Rb2Tl2BaV2O8 (R-3m)
functional: r2SCAN+rVV10
volume per atom: 18.1 A^3/atom

Li2ZrTeO6 (#146)
functional: an optimally tuned hybrid with spin-orbit coupling
calculated Eg: 5.86 eV
lab value: band gap 4.06 eV

NiCuSn2 (P-3m1)
functional: DFT (PBEsol)
electrical resistivity of a square nanowire 8 nm wide at room temperature: 16.1 micro-ohm cm

Na4CuAu (I422)
functional: r2SCAN meta-GGA
mass density: 4.04 g/cc
energy of cohesion: 2.00 eV/atom
electronic DOS g(EF): 0.314 per eV per atom

Zn6GeO8 (#225)
functional: r2SCAN meta-GGA
ΔHf: -1.61 eV/atom

KTlCl2 (I4/mmm)
functional: r2SCAN meta-GGA
optical dielectric constant: 3.74

NiTa4Te4 (#124)
functional: r2SCAN+rVV10
remark: the magnetic order is undecided
maximum local magnetic moment: 0.09 Bohr magnetons
spontaneous magnetization: 0.01 T
modulus of the electron spin polarization P(EF): 2 %
FM stabilisation energy against the most favourable competing order: 2 meV per magnetic atom

Na2AgBiBr6 (#146)
functional: r2SCAN meta-GGA
optical dielectric constant: 4.21

MnCl3 (manganic chloride) (#9)
functional: r2SCAN+U
maximum local magnetic moment: 3.79 Bohr magnetons
spontaneous magnetization: 0.48 T
FM stabilisation energy against the most favourable competing order: 1 meV per magnetic atom

Hg2CdP2 (I212121)
functional: HSE06 hybrid DFT
calculated Eg: 3.26 eV

Y3Si2C2 (#65)
functional: r2SCAN+rVV10
magnetic moment: 0.00 μB per atom

Li3AlF6 (lithium aluminum hexafluoride) (#225)
functional: r2SCAN+rVV10
lowest zone-center optical phonon frequency: -213 cm-1
highest phonon frequency at Γ with the non-analytical term correction: 765 cm-1